DFT results

MACE-MPA-0 (machine-learned potential) run on ordered CuIn0.5Ga0.5O2 in P-3m1, #164 finished: atomic volume = 13 A^3/atom
DFT (PBE) run on hexagonal La2O2S in P-3m1, #164 finished: atomic volume = 20 A^3/atom; vs expt.: volume = 19.70 Å³/atom (diffraction)
PET-OMAD-S (machine-learned potential) run on Be4Mg2NP3 in Cm, #8 finished: atomic volume = 13 A^3/atom
DFT (PBE) run on Ge3Ni3TaTi2 in Amm2, #38 finished: atomic volume = 14 A^3/atom
DFT (PBE) run on Sn3GeSi2N8 in Pm finished: atomic volume = 14 A^3/atom
PW91 run on SnGe in F-43m finished: atomic volume = 30 A^3/atom
r²SCAN+D3(BJ) run on 1T-Se2Ti in P-3m1, #164 finished: atomic volume = 22 A^3/atom; vs expt.: volume = 21.80 Å³/atom (diffraction)
PET-OMat-S (machine-learned potential) run on ordered Sn0.5Ge0.5Se2 in I-4, #82 (remark: doubtful: it relaxed to a cell whose proportions differ from the given one's by over 8%) finished: atomic volume = 32 A^3/atom